Simulation summary

PET-OMat-S (machine-learned potential) predicts that tetragonal Cu₂Mn₂AsSb (P4mm, no. 99) (remark: not the ground state) has a G_VRH of 48.06 GPa, a Hill Young's modulus E_H of 125.3 GPa, an elastic stiffness coefficient c11 of 150.9 GPa, an elastic stiffness coefficient c12 of 97.43 GPa, an elastic stiffness coefficient c13 of 65.94 GPa and an elastic stiffness coefficient c33 of 195.6 GPa.

GGA-PBEsol predicts that orthorhombic Au₃Ag₃Sn₂ (Pmm2, no. 25) (uniaxial strain ε = +0.8% along [010]) has a strain energy per atom of 0.308 meV per atom and a longitudinal stress in uniaxial tension (+) or compression (−) of 0.766 GPa.

PET-MAD-S 1.6 (machine-learned potential) gives Cd4ZnTe5 (Imm2) a wavenumber of the lowest-lying optical phonon at the Brillouin zone centre (negative if imaginary) of 28.51 cm-1.

GGA-PBEsol gives rhombohedral ordered In₀.₆Ga₀.₄P (R3m, no. 160) (biaxially strained by -4.5% in the (0001) plane, cell otherwise fixed) (remark: doubtful) an average electron effective mass of 0.10 m_e.

GGA-PBEsol predicts that monoclinic Cs₂Ge₂Cl₃Br₃ (Cm, no. 8) has a shortest bond length from Br to its first coordination sphere of 2.572 Å and a distance from bromine to the furthest atom in its first coordination sphere of 2.734 Å.

GGA-PBE gives rhombohedral CrAl₃O₆ (R3, no. 146) (at 6 GPa) a maximum spin magnetic moment on a single atom of 2.364 Bohr magnetons.

GGA-PBEsol gives rhombohedral MgCdSn₂O₆ (R3, no. 146) an average electron effective mass of 0.21 m_e.

MACE-MPA-0 (machine-learned potential) gives ZrTi3Si4 (Pm) an enthalpy of formation of -0.79 eV/atom.

PBE+D3(BJ) predicts that trigonal PbSiP₂ (P3m1, no. 156) (at 8 GPa) has a volume change of -16.37 %.

GGA-PBE gives tetragonal CaBaZr₂O₆ (P4mm, no. 99) a relative energy E_rel (reference: P4/mmm structure) of -7.31 meV per atom.

PET-OMat-S (machine-learned potential) predicts that strontiofluorite (SrF₂) has a volume of 16.8 A^3/atom. Experiment gives it a volume of 15.54 Å³/atom (diffraction).

WC predicts that beta-NiAs₂ ((001) biaxial strain, ε = +1.6%) has a computed band gap of 0.00 eV. When unstrained NiAs2 (β, rammelsbergite, marcasite type, Pnnm) is measured, the band gap is 0.05 eV (ceramic, approximate thermal gap from 400-500 K data, sintered sample, resistivity versus temperature).

GGA-PBEsol gives monoclinic CrHfCN (Cm, no. 8) a magnetization M of 0.00 Bohr magnetons per atom.

spline MEAM (force field) predicts that Si clathrate VIII (at 1.5 GPa) has a volume of 21.6 A^3/atom. When Si (Fd-3m) at ambient pressure is measured, the volume is 20.02 Å³/atom (300 K, diffraction).

GGA-PBE predicts that WMoAl10 (P312) (at 16 GPa) has a volume of 13.9 A^3/atom.

LDA predicts that α-Ge has a G_VRH of 48.02 GPa and a Hill Young's modulus E_H of 116.5 GPa. Experiment gives it a shear modulus of 54.5 GPa (isotropic aggregate from single-crystal elastic constants) and a Young's modulus of 131.6 GPa (isotropic aggregate from single-crystal elastic constants).

GGA-PBE predicts that vacancy-ordered double perovskite Cs₂GeCl₆ has a calculated density of 3.083 g/cm3, a mean distance to the closest neighbouring atom of 2.654 Å, a cell parameter a of 10.59 Å and an avg. NN distance at the Ge site (6 neighbors) of 2.339 Å. In experiments on it, the density is 3.45 g/cm³ ((NH4)2PtCl6 type, single crystal) and a = 10.21 Å (I1_1).

optB88-vdW predicts that orthorhombic HfSiO₄ (Cmmm, no. 65) has a wavenumber of the lowest-lying optical phonon at the Brillouin zone centre (negative if imaginary) of 134.9 cm-1.

GGA-PBE predicts that WO3 (R-3c) has a calculated density of 6.851 g/cm3, a mean distance to the closest neighbouring atom of 1.917 Å, a cell parameter a of 5.413 Å, a cell parameter along the c axis of 13.29 Å and an avg. NN distance at the W site (6 neighbors) of 1.917 Å. In experiments on WO3 (P21/c), the density is 7.16 g/cm³ (crystalline, approximate).

GGA-PBEsol gives monoclinic LiLa₂TaO₆ (P2₁/c, no. 14) ((001) biaxial strain, ε = -2%) (remark: doubtful) a directionally averaged hole effective mass (harmonic mean) of 1.504 m_e.

MACE-MPA-0 (machine-learned potential) predicts that tetragonal Fe₆CuNi (P4/mmm, no. 123) has a bulk modulus B of 171 GPa.

Tersoff (force field) gives SiO2 (Ima2) (-2.4% biaxial strain in the (001) plane) a volume of 18.2 A^3/atom. Experimentally, unstrained SiO2 (P3121) has a volume of 12.58 Å³/atom (diffraction).

LDA predicts that tetragonal Ba₂BiNbO₆ (P4/mmm, no. 123) (at 12 GPa) has a volume of 14.4 A^3/atom.

GGA-PBE gives Ga2O3 (R3m) a volume of 10.7 A^3/atom. When Ga2O3 (C2/m) is measured, the volume is 10.44 Å³/atom (273 K, diffraction).

r2SCAN+D3(BJ) predicts that tetragonal AgAlO₂ (P4/mmm, no. 123) (in the unit cell of AgGaO₂) (remark: doubtful) has a N(E) within ~0.2 eV of E_F of 0.094 states/eV per atom.

r2SCAN+D3(BJ) gives hexagonal Mo₃ReS₈ (P6̄m2, no. 187) ((0001) biaxial strain, ε = -2.4%) a cell parameter a of 3.103 Å, a cell parameter along the c axis of 24.78 Å, a calculated density of 5.871 g/cm3, a mean distance to the closest neighbouring atom of 2.389 Å, a shortest bond length from Re to its first coordination sphere of 2.395 Å and a distance from rhenium to the furthest atom in its first coordination sphere of 2.395 Å.

GGA-PBE gives MgCd2Se3 (P3m1) (remark: doubtful) a one-third of the trace of the high-frequency dielectric tensor of 6.635 and an orientationally averaged refractive index in the long-wavelength limit of 2.576.

PW91 gives tetragonal ordered CoGe₀.₄Si₀.₆ (P4/mmm, no. 123) a N(E) within ~0.2 eV of E_F of 0.587 states/eV per atom, a spin polarisation in the vicinity of the Fermi level of -26.28 % and a maximum spin magnetic moment on a single atom of 0.679 Bohr magnetons.

r²SCAN predicts that a free-standing 2D crystal of Bi₂Te₃ has a conduction band minimum below the vacuum level of 4.46 eV.

GW (G₀W₀@PBE) gives tetragonal ordered In₀.₅Ga₀.₅N (P4̄m2, no. 115) a computed band gap of 0.90 eV. Measurements on In0.5Ga0.5N (alloy, wurtzite, P63mc) find a band gap of 1.75 eV (film, 295 K, optical absorption).

r²SCAN predicts that orthorhombic K₄MgFe₃F₁₂ (Cmmm, no. 65) has a magnetization M of 0.60 Bohr magnetons per atom.

PET-OMat-S+D3(BJ) (machine-learned potential) gives tetragonal TaNb₂PO₁₀ (P4̄, no. 81) (remark: without LO-TO splitting) a highest-frequency Γ mode without LO–TO splitting of 1016 cm-1.